Simulation summary

Q: What does the RPA on the volume (on r2SCAN's orbitals) give for NaCl-type CsH?
A: The V0 (RPA) is 31.59 Å^3/atom.
As measured, it has a volume of 32.40 Å³/atom (diffraction).

Task: estimate the r2SCAN+rVV10 result for SrTe (I-43m).
Answer: net magnetic moment μ 0.00 μB per atom

Task: estimate the HSE06 result for Mn3HTe2Br (P222_1).
Answer: computed minimum direct band gap 0.94 eV

Q: What does r2SCAN give for the (130) facet of CoRe2ScB3 (Cmcm)?
A: The vacuum work function is 4.51 eV.

Q: What does r2SCAN+U give for Mo2NbO6 (Pc)?
A: The heat of formation is -2.40 eV/atom.

Q: What does PBEsol+DMFT at 600 K, paramagnetic give for RbFe(CO3)2 (R-3)?
A: The largest DMFT instantaneous on-site magnetic moment (z component) is 4.75 μ_B, the maximum persistent local magnetic moment along one axis in the paramagnetic state (DMFT) is 4.70 μ_B and the paramagnetic bandgap Eg calculated with DMFT is 4.4 eV.

Q: What does HSE06 give for Ba(O2)3 (C2/c)?
A: The computed minimum direct band gap is 1.29 eV.

Task: estimate the r2SCAN result for ZnNbN (Cm).
Answer: theoretical density 7.78 g/cm^3, energy relative to competing phases 61 meV per atom, E_coh 5.06 eV/atom and DOS at the Fermi level 0.12 per eV per atom